Calculated properties

- beta-cristobalite-type GeO$_2$ (I-42d): PBEsol (remark: without LO-TO splitting) ω$_{max}$(Γ) 895 cm⁻¹; vs measured: GeO2 (rutile, P42/mnm): highest zone-centre phonon 870 cm⁻¹ (single crystal, nonpolarized backscattering Raman)
- rutile-type SiO$_2$: PBEsol on HSE06 bands + spin-orbit coupling directionally averaged electron mobility at 300 K 368.7 cm² V⁻¹ s⁻¹, basal-plane electron mobility at 300 K 336.1 cm² V⁻¹ s⁻¹, 300 K electron mobility along the crystallographic c-axis 433.8 cm² V⁻¹ s⁻¹; vs measured: SiO2 (amorphous): electron mobility 20 cm²/(V s) (300 K, lattice mobility); SiO2 (phase not stated): electron mobility 20 cm²/(V s) (300 K)
- zinc blende AlAs, -1.5% isotropic strain within the (001) plane: r2SCAN E$_{strain}$ 4.027 meV atom⁻¹, direction-averaged in-plane stress σ$_{ip}$ (positive for tension) -1.897 GPa
- Zn3Ga2 (R-3m): r2SCAN product of resistivity and electron mean free path along the c direction 6.039 10⁻¹⁶ Ω m²